DFT results

Crystal  Symmetry  Case  Functional  Remark  Result  lab value
InCu  P63/mmc  at 10 GPa  r²SCAN  without LO-TO splitting  top optical phonon 292 cm⁻¹  -
YGaAl₂N₄  Pmm2  +2.4% uniaxial deformation along [010]  r2SCAN+D3(BJ)-ATM  -  volume 12.2 Å³ per atom  -
NaCdP  F4̄3m  -  SOGGA  -  Poisson's ratio (Hill average) 0.253; longitudinal speed of sound in a polycrystal 4.642 km/s; transverse speed of sound in a polycrystal 2.671 km/s; elastic Debye temperature 320.4 K  -
TiRh₂Al₃  P4/mmm  ε_biax = -0.75% in the (001) plane  AM05  -  density of states within about 0.2 eV of the Fermi level 0.415 states/eV per atom; energy relative to the unstrained cell 1.041 meV/atom; mean in-plane stress, positive in tension -1.462 GPa  -
Si3CSn2  Imm2  +1.5% biaxial strain in the (100) plane  r²SCAN  -  lowest optical phonon at the zone centre (negative if imaginary) 66.77 cm⁻¹  -
MgLaLuSiO₆  R3  -  r2SCAN+D4  -  static permittivity 19.9  -
TiMoReS6  Cm  at 3 GPa  BEEF-vdW  -  density of states within about 0.2 eV of the Fermi level 0.204 states/eV per atom  -
CdPbF6  R-3  -1.5% biaxial strain in the (0001) plane  r²SCAN  -  lattice constant a 5.232 Å; lattice constant c 15.52 Å; density 5.873 g/cm³; mean distance to the nearest neighbour 2.095 Å; shortest distance from F to its first shell of neighbours 2.077 Å; longest distance from F to its first shell of neighbours 2.221 Å  -
Rb₃AgTe  P6₃/m  constrained to the Cs₃AgTe lattice  r²SCAN  -  mean distance to the nearest neighbour 3.474 Å; mean distance from the Rb site to its 4 nearest neighbours 3.812 Å  -
cubic perovskite BaNbO3  Pm-3m  -  r²SCAN  -  volume 13.8 Å³ per atom  volume 13.18 Å³/atom (diffraction)
TiGe₃C₄  P3m1  constrained to the TiSi₃C₄ lattice  HSE06  -  calculated band gap 1.36 eV  -
Rb₅KO₂Te  P4/mmm  -  HISS  -  bulk modulus 18 GPa  -
Y5C  R-3m  on the lattice of La5C  r2SCAN+D3(BJ)  without LO-TO splitting  top optical phonon 365 cm⁻¹  -
chalcopyrite BeSiN₂  -  ε_biax = -1.5% in the (100) plane  PBEsol on HSE06 bands with spin–orbit coupling  doubtful  electron mobility at 300 K (mean over directions) 1478 cm²/(V s); electron mobility at 300 K (in the strained plane, on average) 1332 cm²/(V s)  -
V2Sn  I4/mmm  -  GAM  -  volume 15.8 Å³ per atom  -
InB₄P₄Sb  I4̄  -  PBEsol  -  static permittivity 12.8  -
NbSi₄C₂Ge₃  Imm2  -  GFN1-xTB (tight binding)  -  density of states within about 0.2 eV of the Fermi level 0.805 states/eV per atom  -
TiSn₂  Fddd  -  AM05  -  density of states within about 0.2 eV of the Fermi level 0.448 states/eV per atom  -
MgZn5Se6  P3m1  -  PBEsol  -  volume 23.0 Å³ per atom  -
Sc₂Se₂Te  Immm  -  GW (G₀W₀@r2SCAN)  -  calculated band gap 1.85 eV  -
TiVP  P6̄2m  -  PBEsol  -  energy of formation -1.09 eV per atom  -
MgNb₂O₆  P2₁/c  -  AM05  doubtful: it includes the strain energy of another functional's geometry  energy relative to the Pbcn structure 69.48 meV/atom  -
ordered Ta₀.₅Nb₁.₅Ni  Amm2  -  PET-MAD-S 1.6 (machine-learned potential)  -  volume 15.5 Å³ per atom  -
La2Ag2SbP  P-6m2  -  AM05  -  calculated band gap 0.00 eV  -
CdHg₃ZnS₅  R3m  pressure: 2 GPa  evGW@r2SCAN  -  calculated smallest direct gap 0.895 eV  -
PbZnCd₂Se₂Te₂  Cm  -  PBEsol  -  volume 30.1 Å³ per atom  -
Ta₄AlC₂As  P6̄m2  -  r²SCAN  -  volume 14.3 Å³ per atom  -
CoIr₃Sb₄Te₄  R3  ε_biax = -2.4% in the (0001) plane  HSE06  -  calculated band gap 0.99 eV  -
CsRbNa2Ti2O6  Amm2  -  HSE06  -  calculated band gap 5.29 eV  -
HfMoN₂  Pmma  -  mBEEF  -  density of states within about 0.2 eV of the Fermi level 0.242 states/eV per atom  -
Ta₃FeRh₂  P4/mmm  constrained to the Hf₃FeRh₂ lattice  PBEsol+DMFT  -  largest lasting moment of a d shell in the paramagnet 1.297 μB; largest instantaneous moment of a d shell 2.052 μB; mass enhancement of the quasiparticles 1.942  -
BaAlSnH  P3m1  constrained to the SrAlSnH lattice  HSE06  -  calculated smallest direct gap 1.723 eV  -